DFT results

| Crystal | Space group | System | Theory | Remark | Result | measured |
|---|---|---|---|---|---|---|
| anorpiment (As2S3) | P-1 | at 1 GPa | r2SCAN+D3(BJ) | - | electron band mass 0.72 m₀ | - |
| Ti₅Rh₄Al | P4/mmm | on the lattice of Ti5Mo4Al | r2SCAN+rVV10 | - | electronic density of states near the Fermi level (within about 0.2 eV) 1.288 states/eV per atom | - |
| SbN₂F₅ | Immm | - | HSE06+D3 | - | cell parameter a 4.050 angstrom; mass density 2.899 g/cm3; avg. NN distance rNN 1.689 angstrom | - |
| Sr₂Cr₃As₂O₂ | I4/mmm | no spin | HSE | - | calculated energy gap 0.00 eV | - |
| AuGaSTe | Cc | - | PET-MAD-S 1.6 (machine-learned potential) | without LO-TO splitting | maximum zone-center phonon frequency (no LO-TO splitting) 369 1/cm | - |
| TaRh₆Al₅ | Cmmm | - | SCAN+rVV10 | doubtful: it includes the strain energy of another functional's geometry | enthalpy of formation -1.13 eV/atom | - |
| LaInWO₆ | P312 | - | r²SCAN | - | calculated energy gap 3.11 eV | - |
| C28H22O2S4 | P21/c | - | r2SCAN+D3(BJ) | - | cell parameter a 10.65 angstrom; lattice parameter c 20.62 angstrom; mass density 1.458 g/cm3; avg. NN distance rNN 1.192 angstrom; β (conventional cell) 98.67 °; min. H–1NN distance 1.078 angstrom | a = 10.771, b = 5.514, c = 20.877 Å (single crystal, 293 K, single-crystal X-ray diffraction, on the paper's own axes) |
| HfCu4Zn | F-43m | - | MS-PBEl | - | electronic density of states near the Fermi level (within about 0.2 eV) 0.183 states/eV per atom | - |
| Co2Pt7 | P-31m | - | GGA-PBEsol | - | magnetic moment 0.66 μ_B/atom | - |
| MgCd₂ZnTe₄ | P-42m | - | PET-MAD-S 1.6 (machine-learned potential) | - | enthalpy of formation -0.71 eV/atom | - |
| Hf3Fe | Pm-3n | - | HSE | not the ground state | enthalpy of formation 0.23 eV/atom | - |
| MoZn₁₂ | Im-3 | - | r2SCAN+rVV10 | - | electronic density of states near the Fermi level (within about 0.4 eV) 0.288 states/eV per atom | - |
| Co₂B | I4/mcm | +2.4% biaxial strain in the (001) plane | r²SCAN | - | magnetic moment 0.91 μ_B/atom | unstrained Co2B (I4/mcm): saturation moment per atom 0.5222 μB (single crystal, easy-axis spontaneous magnetization from Arrott-Belov plots) |
| VSn2Pt2Se10 | P-3m1 | - | rev-vdW-DF2 | - | electronic density of states near the Fermi level (within about 0.4 eV) 0.343 states/eV per atom; DOS spin polarization near EF 47.02 %; maximum atom-resolved spin moment 1.451 μ_B | - |
| Zr₆CrAs₂ | P-62m | - | HSE | - | calculated energy gap 0.00 eV | - |
| Mn₂AgAl₃ | P4/mmm | -4.5% uniaxial strain along [001] | GGA-PBEsol | - | electronic density of states near the Fermi level (within about 0.2 eV) 0.595 states/eV per atom; DOS spin polarization near EF -43.26 %; maximum atom-resolved spin moment 1.901 μ_B; magnetocrystalline anisotropy energy (MAE, easy axis positive) 0.085 meV per atom; uniaxial magnetocrystalline anisotropy constant Ku (positive for easy axis) 1.001 MJ/m³; orbital moment of the most magnetic element 0.032 μ_B | - |
| Co₃Zn₂B₂ | Cmmm | spins alternating (001) planes | HSE | doubtful: the cell isn't fully relaxed | volume 10.3 Å3/atom | - |
| VWGe₄ | C2/m | - | SCAN | - | electronic density of states near the Fermi level (within about 0.2 eV) 0.369 states/eV per atom | - |
| C₃H₆N₈ | P-1 | at 1 GPa | r2SCAN+D3(BJ) | doubtful: two programs disagree under rVV10 | b lattice parameter 6.876 angstrom; lattice parameter c 7.828 angstrom | - |
| Hf₄Pd₄TlInSb₂ | I-4 | - | r²SCAN | - | enthalpy of formation -0.68 eV/atom | - |
| BaSrCl₄ | P4/mmm | - | HSE | doubtful | directionally averaged hole effective mass (harmonic mean) 1.113 m₀ | - |
| Ba₃NiO₄ | R-3c | +0.5% biaxial strain in the (0001) plane | HLE16 | - | maximum atom-resolved spin moment 1.239 μ_B | - |
| stannite Cu₂HgSnSe₄ | I-42m | -1.2% biaxial strain in the (001) plane | PET-OMAD-S (machine-learned potential) | - | volume 23.9 Å3/atom | unstrained Cu2HgSnSe4 (I-42m): volume 24.25 Å³/atom (diffraction) |
| NbS2 | - | sheet, -1% uniaxial strain in its plane, at right angles to a shortest lattice vector | WC | - | electronic density of states near the Fermi level (within about 0.2 eV) 0.614 states/eV per atom; E_strain 0.819 meV per atom; uniaxial stress (tension positive) -0.899 N/m | - |
| CsLiIrCl₆ | P312 | - | DFT-LDA | - | electronic density of states near the Fermi level (within about 0.2 eV) 0.848 states/eV per atom; DOS spin polarization near EF -51.83 %; maximum atom-resolved spin moment 0.494 μ_B | - |
| Sc2Nb2Fe2SiGe3 | Cm | +1.5% biaxial strain in the (100) plane | PBEsol+SOC | - | electronic density of states near the Fermi level (within about 0.2 eV) 0.723 states/eV per atom | - |
| Ir5Co | Amm2 | spins up-up-down-down | GGA-PBEsol | - | avg. NN distance rNN 2.649 angstrom | - |
| Ni₃AuCu₂ | P6/mmm | - | r²SCAN | - | mass density 9.928 g/cm3; avg. NN distance rNN 2.443 angstrom; cell parameter a 4.946 angstrom; lattice parameter c 3.949 angstrom; mean distance d_avg of the 9 nearest atoms from the Cu site 2.576 angstrom | - |
| Cu₂HfSSe₂ | C2/m | +1.2% uniaxial strain along [010] | GGA-PBEsol | - | E_strain 0.791 meV per atom; stress along the uniaxial loading direction (positive for tension) 1.124 GPa | - |
| CFN | P4/nmm | - | DSH | - | calculated energy gap 10.94 eV | - |
| Au₂FeGeSe₄ | Pmn2₁ | - | PET-OMat-S (machine-learned potential) | not the ground state; doubtful: it relaxed to a cell whose proportions differ from the given one's by over 8% | volume 26.4 Å3/atom | - |